DFT results

| Formula | Space group | System | Functional | Result | expt. |
|---|---|---|---|---|---|
| La2TiWS6 | #2 | - | r²SCAN+rVV10 | volume per atom 20.9 A^3/atom | - |
| CsRb5Te3 | Pnma | - | DD-r²SCANH with spin-orbit coupling | smallest vertical gap relative to the band gap E_g, both from DD-r2SCANH 0.00 eV | - |
| CuCoIn2Se5 | #2 | - | r²SCAN+rVV10 | crystal density 5.90 g cm⁻³; formation energy with respect to competing phases 51 meV per atom; cohesive energy 3.58 eV per atom; DOS at the Fermi level 0.06 per eV per atom | - |
| Ti5Mn7Sn4 | P-43m | - | r2SCAN meta-GGA | net magnetization 1.01 μB per atom | - |
| TiGaSn | #123 | - | r2SCAN meta-GGA | volume per atom 20.4 A^3/atom | - |
| ThC | #189 | - | r2SCAN meta-GGA | volume per atom 18.5 A^3/atom | ThC (Fm-3m): volume 24.46 Å³/atom (diffraction) |
| Ba2Sb2Te5 | P212121 | (011) surface | r2SCAN meta-GGA | surface energy per unit area 0.22 J/m² | - |
| KCuNiF6 | #129 | - | r²SCAN+U | net magnetization 0.00 μB per atom | - |
| RbK2I2 | #129 | - | rev-vdW-DF2 | ΔE_f -1.19 eV per atom | - |
| Cr2CoGa | Pmma | - | r2SCAN meta-GGA | ΔE_f -0.08 eV per atom | - |
| MnCr2VTe6 | #163 | - | r2SCAN meta-GGA | bulk modulus B_0 46 GPa | - |
| CuPtS2 | #58 | - | r²SCAN+rVV10 | ΔE_f -0.34 eV per atom | - |